Computed values

formula	symmetry	system	functional	remark	result	observed
SiCO₄	#20	(110) slab, t_film = 13.5 Å	GGA-PBE	-	mean distance to the nearest neighbour 1.400 Å; distance between the film's outermost nuclei 14.34 Å; shortest distance between two atoms 1.194 Å	-
triiron silicide	#225	(110) slab, t_film = 7.8 Å	LDA	-	net magnetic moment 1.4 μB/atom	-
InBi	P4/nmm	(100) surface, 12.2 Å film	RPBE	-	theoretical band gap 0.0 eV	-
Sn₃S₂Se₄	#8	two-dimensional crystal, 1-layer	HSE06@PBE	doubtful	ionization energy 6.6 eV	-
niobium nitride	-	slab model of the (101̄0) surface, thickness ≈ 10 Å	GGA-PBEsol	-	density of states within about 0.2 eV of the Fermi level 0.502 states/eV per atom	-
ZrSnS4	P2/m	sheet, 4 layers	PBE+D3(BJ)	-	ionization energy 6.5 eV	-
TeSe5	P1	-	PBE+D4	-	theoretical widest gap near the Fermi level 0.259 eV; theoretical gap between filled and empty levels 0.259 eV	-
aluminum antimonide	#216	(110) slab, t_film = 13.2 Å	r²SCAN	-	electron affinity 4.1 eV	electron affinity = 3.6 eV ((110) face, photoelectric threshold minus the band gap)
ordered InSe₀.₅S₀.₅	#156	-	HSE06@PBE	-	theoretical band gap 1.2 eV	-
Ga4AlSb5	Cm	-	GGA-PBE	-	lattice constant a 7.623 Å; lattice constant b 4.401 Å; lattice constant c 18.12 Å	-
rocksalt scandium nitride	-	(110) slab, t_film = 11.1 Å	GGA-PBEsol	-	work function 3.2 eV	-
Y2TaNbO8	C222	-	GGA-PBEsol	-	formation energy -3.2 eV/atom	-
W₂MoGeSi₅	#8	-	PET-OMAD-S (machine-learned potential)	-	formation energy -0.4 eV/atom	-
TaW₂MoSi₈	#10	neutral boron in an interstitial position, cell size N_atoms = 24	LAK	-	density of states within about 0.4 eV of the Fermi level 0.151 states/eV per atom	-
zinc-blende AlP	F-43m	Cd substituting for Al, 1 in 16	GGA-PBEsol	-	lattice constant a 5.491 Å; mean distance from the doped site to its 4 nearest neighbours 2.509 Å; change in volume per atom 1.111 %	-
AlIn₃P₂AsSb	#25	-	GGA-PBE	-	density 4.701 g/cm³; mean distance to the nearest neighbour 2.554 Å; lattice constant a 4.284 Å; lattice constant b 8.584 Å; lattice constant c 6.053 Å; mean distance from In to its 4 nearest neighbours 2.683 Å	-
CrMnAs₂	-	slab model of the (010) surface, approximately 12 Å thick, indexed in the unit cell of the ordered structure	GGA-PBE	-	net magnetic moment 0.9 μB/atom	-
CuPt-ordered InAs₀.₅Sb₀.₅	#160	(112̄0) slab, t_film = 4.5 Å	GGA-PBE	-	electron affinity 3.4 eV	-
Re₂C	#194	substitutional silver on the rhenium site, with 25% silver	r²SCAN	-	lattice constant a 2.865 Å; lattice constant c 10.31 Å; mean distance from the doped site to its 3 nearest neighbours 2.409 Å	-
ordered Sc₀.₅Al₀.₅N	#160	neutral aluminum self-interstitial, cell size N_atoms = 28	GGA-PBE	doubtful: the cell isn't fully relaxed	theoretical widest gap near the Fermi level 2.344 eV; theoretical gap between filled and empty levels 0.000 eV	-
YIn₃N₄	#221	substitutional carbon on the nitrogen site (next to 4 In and 2 Y), substitution level 1/16	GGA-PBE	doubtful	density of states within about 0.4 eV of the Fermi level 0.180 states/eV per atom	-
MgPbS₂	#59	(010) slab, t_film = 8.5 Å	PET-OMAD-S (machine-learned potential)	-	surface energy 0.3 J/m2	-
HfTiC	#65	(010) slab, t_film = 15.3 Å	GGA-PBEsol	-	theoretical band gap 0.0 eV	-
TiCo	#221	(110) slab, t_film = 8.3 Å	r²SCAN	doubtful: it includes the strain energy of another functional's geometry	surface energy 2.2 J/m2	-